Simulation summary

MgLa2TlN (space group P4/mmm) by DFT-HSE06 -> average volume per atom 24 A^3/atom
HgZn2S2Se (space group Imm2) by Stillinger-Weber (force field) -> lowest optical-branch frequency at the BZ center (negative for an imaginary mode) 64.41 cm^-1
Mo6GaSb (space group Pm-3) by DFT (LDA) -> average volume per atom 15 A^3/atom
Rb2Mg2PSb (space group P4mm) by TPSS -> ΔE_f -0.6 eV atom⁻¹
YAgS2 (space group P212121) by DFT-HSE06 -> lowest optical-branch frequency at the BZ center (negative for an imaginary mode) 29.19 cm^-1
LaPtBr (space group P-3m1) by rVV10 -> Γ-point frequency of the computational cell's topmost phonon branch 170.9 cm^-1
TaRh2Ni (space group P4/mmm) by HSE12s -> average volume per atom 13 A^3/atom
Rh3NiGa2 (space group P-3m1), shear strain of +1.5% between the [0001] and [11-20] directions by DFT-PBEsol -> N(E) within ~0.2 eV of E_F 0.933 states/eV per atom, max. atomic spin moment m_s 0.461 μ_B, elastic strain energy 0.609 meV per atom, τ 1.010 GPa
Heusler TiCo2Si by DFT-r2SCAN -> density ρ 6.901 g/cm^3, nearest-neighbor distance averaged over all atoms 2.474 Å, unit-cell parameter a 5.714 Å, mean distance d_avg of the 8 nearest atoms from the Ti site 2.474 Å [expt.: a = 5.729 Å (powder X-ray diffraction)]
Na2Hg2TeSe (space group C2/m) by DFT-r2SCAN -> average high-frequency dielectric constant 6.426, directionally averaged long-wavelength refractive index 2.535
In4PbS3 (space group I4/mmm) by DFT-PBEsol -> lowest optical-branch frequency at the BZ center (negative for an imaginary mode) -26.68 cm^-1
SnGe8C (space group R3m) by DFT-r2SCAN -> N(E) within ~0.2 eV of E_F 0.074 states/eV per atom